PET-OMAD-S (machine-learned potential) predicts that Cd2Zn2SeTe3 (R3m) has a volume per atom of 29.6 Å³/atom.
PET-OMat-S (machine-learned potential) gives tetragonal Cu$_{2}$TlSe$_{2}$ (copper thallium selenide) (I4/mmm, tetragonal) a volume per atom of 21.5 Å³/atom.
DFT-PBE predicts that trigonal TiWCN (P3, trigonal) (at 5 gigapascals) has a volume per atom of 10.7 Å³/atom.
PET-MAD-S 1.6 (machine-learned potential) predicts that WTiCSi (R3m) has a volume per atom of 12.9 Å³/atom.
DFT-PBEsol predicts that hexagonal Na$_{6}$CTe (P$\bar{6}$m2, hexagonal) has a volume per atom of 24.9 Å³/atom.
PET-OMat-S (machine-learned potential) gives cubic BTO (-3.6% uniaxial deformation along [110]) a volume per atom of 12.9 Å³/atom. When unstrained BaTiO3 (Pm-3m) is measured, the volume is 12.86 Å³/atom (diffraction).
MACE-MPA-0+D3(BJ) (machine-learned potential) gives Sc3Ga2N5 (C2/m) (-0.75% biaxial strain in the (001) plane) a volume per atom of 10.4 Å³/atom.
DFT (LDA) predicts that Cd5SeTe4 (I4/mmm) (at 1 GPa) has a volume per atom of 25.3 Å³/atom.
PET-OMat-S+D3(BJ) (machine-learned potential) gives monoclinic Sc$_{4}$InN$_{5}$ (scandium indium nitride) (C2/m, monoclinic) (+1.6% uniaxial deformation along [001]) a volume per atom of 11.6 Å³/atom.
PET-MAD-S 1.6+D3(BJ) (machine-learned potential) gives rhombohedral In$_{5}$P$_{4}$As (R3m, rhombohedral) a volume per atom of 25.9 Å³/atom.
DFT-PBEsol gives PbSn4S5 (I4/mmm) (+2% uniaxial strain along [001]) a volume per atom of 24.4 Å³/atom.
PBE+U predicts that hexagonal NaBe$_{4}$VO$_{7}$ (sodium beryllium vanadium oxide) (P6$_{3}$mc, hexagonal) has a volume per atom of 8.5 Å³/atom.
DFT-PBE predicts that trigonal MgCd$_{2}$O$_{3}$ (magnesium cadmium oxide) (P$\bar{3}$m1, trigonal) (biaxially strained by +2% in the (0001) plane) has a volume per atom of 12.6 Å³/atom.
SevenNet-0 (machine-learned potential) gives hexagonal titanium dioxide (P6$_{2}$22, hexagonal) a volume per atom of 20.1 Å³/atom. When TiO2 (P42/mnm) is measured, the volume is 10.39 Å³/atom (300 K, diffraction).
PET-MAD-S 1.6 (machine-learned potential) predicts that tetragonal Al$_{3}$P$_{2}$As (I$\bar{4}$m2, tetragonal) has a volume per atom of 21.3 Å³/atom.
DFT-PBE predicts that HfWO5 (I4mm) has a volume per atom of 19.6 Å³/atom.
PET-OMat-S (machine-learned potential) predicts that rhombohedral Co-Ni-Cu compound CoNi$_{2}$Cu$_{2}$ (R$\bar{3}$m, rhombohedral) (biaxially strained by -1% in the (0001) plane) has a volume per atom of 11.0 Å³/atom.
DFT-PBEsol predicts that cubic La$_{3}$YFe$_{4}$O$_{12}$ (lanthanum yttrium iron oxide) (Im$\bar{3}$m, cubic) has a volume per atom of 10.9 Å³/atom.
MACE-MPA-0 (machine-learned potential) predicts that cubic zinc selenide (+2.4% uniaxial deformation along [110]) has a volume per atom of 24.0 Å³/atom. As measured, unstrained ZnSe (F-43m) has a volume of 22.55 Å³/atom (diffraction).
DFT-PBE predicts that orthorhombic Ga$_{2}$AlPAs$_{2}$ (Imm2, orthorhombic) (-1.2% uniaxial deformation along [001]) has a volume per atom of 22.6 Å³/atom.
DFT-PBEsol gives Ni3AuInBi (P3m1) a volume per atom of 15.3 Å³/atom.
DFT-PBE gives monoclinic Co$_{2}$PtNiSi$_{4}$ (cobalt platinum nickel silicide) (Pm, monoclinic) a volume per atom of 12.8 Å³/atom.
DFT-PBE gives orthorhombic Cr-Ir-In-Al compound Cr$_{6}$Ir$_{7}$In$_{8}$Al$_{8}$ (Fmm2, orthorhombic) a volume per atom of 17.6 Å³/atom.
PET-OMAD-S (machine-learned potential) predicts that HfNb2C3 (C2/m) has a volume per atom of 11.4 Å³/atom.